## In2PAs [P-4m2]
SevenNet-0 (machine-learned potential) results
cell volume per atom: 28 A^3/atom

## InGaZnO4 [R3m]
MACE-MPA-0 (machine-learned potential) results
cell volume per atom: 12 A^3/atom

## AuHg3S2 [Pmma]
PBE+D3(BJ) results
cell volume per atom: 24 A^3/atom

## In5GaSe4S2 [Cm]
PET-OMat-S+D3(BJ) (machine-learned potential) results
cell volume per atom: 28 A^3/atom

## α-Ca
PET-OMat-S (machine-learned potential) results
cell volume per atom: 42 A^3/atom
measured: volume 43.34 Å³/atom (diffraction)

## monoclinic ZrO2 [P21/c]
LDA results
cell volume per atom: 11 A^3/atom
measured: volume 11.88 Å³/atom (diffraction)

## In4GaAsPSb3 [Cm]
PBEsol results
cell volume per atom: 30 A^3/atom

## Cs3Rb3O2Br2 [Fmmm]
MACE-MPA-0 (machine-learned potential) results
cell volume per atom: 37 A^3/atom

## Ga5AlP5As [P1]
PBEsol results
cell volume per atom: 21 A^3/atom

## MoPt2 [Immm]
MEAM (force field) results
cell volume per atom: 15 A^3/atom
measured: volume 15.06 Å³/atom (diffraction)

## Ta3Nb3CN5 [Pm]
MACE-MPA-0 (machine-learned potential) results
cell volume per atom: 12 A^3/atom

## Mn3TiNb2P6 [P-31m]
PBE results
cell volume per atom: 14 A^3/atom

## TiNbSi4 [F222]
PBEsol results
cell volume per atom: 14 A^3/atom

## GeSiN2O [Cm]
PBE results
cell volume per atom: 13 A^3/atom

## Pd [Fm-3m]
PET-OMat-S (machine-learned potential) results
cell volume per atom: 15 A^3/atom
measured: volume 14.71 Å³/atom (diffraction)

## GeSiO4 [P21]
SevenNet-l3i5 (machine-learned potential) results
cell volume per atom: 16 A^3/atom

## CoNiCu [I4mm]
EAM (force field) results
cell volume per atom: 11 A^3/atom

## InGaN2 [P4/mmm]
GFN1-xTB (tight binding) results
cell volume per atom: 13 A^3/atom

## tiemannite (HgSe)
LDA results
cell volume per atom: 28 A^3/atom
measured: volume 27.98 Å³/atom (diffraction)

## Cs2MnS2 [Ibam]
MACE-MPA-0 (machine-learned potential) results
cell volume per atom: 34 A^3/atom
measured: volume 33.54 Å³/atom (diffraction)

## Na4CuPdF8 [P-1]
r²SCAN results
cell volume per atom: 13 A^3/atom

## L12 Ni3Fe
EAM (force field) results
cell volume per atom: 11 A^3/atom
measured: volume 11.14 Å³/atom (diffraction)

## Ni3IrGe2Si2 [I4mm]
r²SCAN results
cell volume per atom: 13 A^3/atom

## SnO2 [P3221]
SevenNet-l3i5 (machine-learned potential) results
cell volume per atom: 18 A^3/atom
measured: SnO2 (P42/mnm): volume 11.92 Å³/atom (diffraction)

## NiSi [Pmmn]
r²SCAN results
cell volume per atom: 11 A^3/atom
measured: NiSi (Pnma): volume 12.15 Å³/atom (diffraction)

## In3Al3AsP5 [Cm]
r²SCAN results
cell volume per atom: 23 A^3/atom

## IrNiGeSi [Pmn21]
PET-OMat-S (machine-learned potential) results
cell volume per atom: 14 A^3/atom

## VSnS3Se [P21/m]
PBE+D3(BJ) results
cell volume per atom: 20 A^3/atom

## Ca2F3Br [R3m]
PET-MAD-S 1.6 (machine-learned potential) results
cell volume per atom: 18 A^3/atom

## PdNiGe2 [Pmn21]
MACE-MPA-0 (machine-learned potential) results
cell volume per atom: 15 A^3/atom

## double perovskite LiLa2RuO6
PET-OMat-S (machine-learned potential) results
remark: not the ground state
cell volume per atom: 13 A^3/atom
measured: volume 12.20 Å³/atom (diffraction)

## CoAg [P-6m2]
PET-OMat-S (machine-learned potential) results
cell volume per atom: 15 A^3/atom